Computed values

Compound & Space group & System & Functional & Remark & Result & measured \\
\hline
YInO3 & P63cm & Cu substituting for In, 1 in 6 & r2SCAN & - & substitution energy 3.55 eV & - \\
IrSiTa & Pnma, No. 62 & (110) facet, slab thickness = 9.7 Å & LDA & doubtful: it includes the strain energy of another functional's geometry & surface energy 3.12 J/m2 & - \\
HfS₂Se₂Ta & Cm, No. 8 & free-standing 2D crystal, N = 2 layers & optB88-vdW & - & theoretical band gap 0.00 eV & - \\
BaCrS₂ & P4/nmm, No. 129 & - & vdW-DF-C09 & - & largest spin moment on one atom 3.513 μB & - \\
In₃Zr₅ & Fmmm, No. 69 & (110) facet, slab thickness = 12.7 Å & HSE06 & - & density of states within about 0.2 eV of the Fermi level 0.844 states/eV per atom & - \\
As₂CuLuZn & P3m1, No. 156 & (112̄0) facet, slab thickness = 6.0 Å & r2SCAN & - & surface energy 1.00 J/m2 & - \\
Br₃ClH₂Sc₂ & P3m1, No. 156 & - & r2SCAN+D3(BJ) & - & theoretical widest gap near the Fermi level 2.969 eV; theoretical gap between filled and empty levels 2.969 eV & - \\
epsilon-NTi₂ & - & Hf on the Ti site (Hf_Ti), 12.5% Hf substitution & optB88-vdW & - & density of states within about 0.4 eV of the Fermi level 0.528 states/eV per atom & - \\
montroydite (HgO) & Pnma & Mn substituting for Hg, 1 in 16 & HSE06 & doubtful: the moment doesn't fit the electron count, so bands are partly filled on this k-mesh & theoretical widest gap near the Fermi level 1.645 eV; theoretical gap between filled and empty levels 0.000 eV; net spin moment of the cell 4 μB; largest spin moment on one atom 3.472 μB & undoped HgO (Pnma): band gap 1.9 eV (powder) \\
CGeSiSn & Pm, No. 6 & neutral Sn-site vacancy (V_Sn) (site 2 of 2), pure-element reservoirs, 32-atom supercell & r2SCAN+SOC & doubtful: it includes the strain energy of another functional's geometry & defect formation energy 0.52 eV & - \\
thenardite-type Cd₂O₄Si & - & neutral antisite Cd on the Si sublattice (Cd_Si), calculated in a cell of 28 atoms & rev-vdW-DF2 & - & net spin moment of the cell 1.995 μB; largest spin moment on one atom 0.251 μB & - \\
GaIrO₆Sr₂ & C2/m, No. 12 & neutral Sr-site vacancy (V_Sr), calculated in a cell of 30 atoms & PBEsol & doubtful: two programs disagree under PBEsol & density of states within about 0.4 eV of the Fermi level 0.403 states/eV per atom; net spin moment of the cell 2.178 μB; largest spin moment on one atom 0.914 μB & - \\
PbSe & P63/mmc & - & PBEsol & - & volume 28.8 Å³/atom & PbSe (Fm-3m): volume 28.45 Å³/atom (120 K, diffraction) \\
Co2BiO6 & P-31m & neutral Bi-on-Co antisite, 27-atom cell & r2SCAN & - & density of states within about 0.4 eV of the Fermi level 0.502 states/eV per atom; spin polarisation near the Fermi level -34.75 %; net spin moment of the cell 1.534 μB; largest spin moment on one atom 0.351 μB & - \\
BiCu₃Se₄ & I4̄2m, No. 121 & Zr on the Bi site (Zr_Bi), substituted fraction x = 1/4 & PET-OMAD-S (machine-learned potential) & - & substitution energy -2.38 eV & - \\
ZnC2O4 & P21/c & Ga substituting for Zn, 1 in 6 & HSE06+D3(BJ) & - & net spin moment of the cell 1 μB & - \\